DFT results

Within PET-OMat-S (machine-learned potential), YScAg4 [P-1] is found to have a volume per atom of 20.4 Å³/atom.
When RbCuO2 (Cmcm) is measured, the volume is 19.50 Å³/atom (diffraction). RbCuO2 [C2/c] was studied in DFT (r2SCAN), where its volume per atom equals 19.7 Å³/atom.
Within PET-OMat-S+D3(BJ) (machine-learned potential), MgCd3Ti4N8 [P1] is found to have a volume per atom of 13.5 Å³/atom.
In the lab, Pb3O4 (P42/mbc) shows a volume of 18.20 Å³/atom (293 K, diffraction). Within DFT-PBEsol, red lead (Pb3O4) [Pbam] is found to have a volume per atom of 16.6 Å³/atom.
Within rev-vdW-DF2, Sn4Se3SC4N4F4 [Pm] is found to have a volume per atom of 20.2 Å³/atom.
Within HSE12, V2MoNi [P4/mmm] (remark: doubtful: the cells may be in different spin or electronic states, so their differences needn't come from the stated change) is found to have a volume per atom of 12.9 Å³/atom.
HfVSe4 [P21/m] was studied in r2SCAN+D3(BJ), where its volume per atom equals 22.8 Å³/atom.
HfZrCo2Zn [Imm2] was studied in DFT-PBEsol (remark: doubtful: it relaxed to a cell whose proportions differ from the given one's by over 8%), where its volume per atom equals 15.1 Å³/atom.
Measurements on LaFeGe3 (I4mm) find a volume of 19.01 Å³/atom (295 K, diffraction). LaFeGe3 [I4mm] was studied in PET-OMat-S (machine-learned potential), where its volume per atom equals 19.1 Å³/atom.
Ag3Al4 [R-3m] was studied in MACE-MPA-0 (machine-learned potential), where its volume per atom equals 16.8 Å³/atom.
Within DFT-PBEsol, AgCu6 [R-3] is found to have a volume per atom of 12.1 Å³/atom.
Ca2O2Cl3 [C2/m] was studied in DFT (r2SCAN), where its volume per atom equals 21.9 Å³/atom.
Mo3Ga2B2 [Immm] was studied in DFT (r2SCAN), where its volume per atom equals 12.5 Å³/atom.
Within DFT (r2SCAN), Ca3Hf2TiIr3Ga3 [Imm2] is found to have a volume per atom of 17.3 Å³/atom.
Within DFT-PBEsol, Fe4Pd4Ni5 [I4/m] is found to have a volume per atom of 12.1 Å³/atom.
Sr2CuFeO3S [P4/nmm] was studied in SevenNet-0 (machine-learned potential), where its volume per atom equals 15.3 Å³/atom.
Within PET-OMat-S (machine-learned potential), Li2CeN2 [P-3m1] is found to have a volume per atom of 12.2 Å³/atom.
Cs2TaBr3ClI2 [Fmm2] was studied in MACE-MPA-0 (machine-learned potential), where its volume per atom equals 41.6 Å³/atom.
Within DFT (LDA), HgAl2Se2 [C2/m] is found to have a volume per atom of 25.3 Å³/atom.
Within SevenNet-l3i5 (machine-learned potential), MgCd3Ga5 [Fmm2] (remark: doubtful: it relaxed to a cell whose proportions differ from the given one's by over 8%) is found to have a volume per atom of 20.8 Å³/atom.
Ti8Cd2CuAg [Pmm2] was studied in DFT (r2SCAN), where its volume per atom equals 17.2 Å³/atom.
BaIn3Bi [I4mm] was studied in DFT (r2SCAN), where its volume per atom equals 33.1 Å³/atom.
Within DFT-PBEsol, RaO [Fm-3m] is found to have a volume per atom of 22.8 Å³/atom.
Within DFT (r2SCAN), Mo12CoIr3 [Fm-3] is found to have a volume per atom of 15.2 Å³/atom.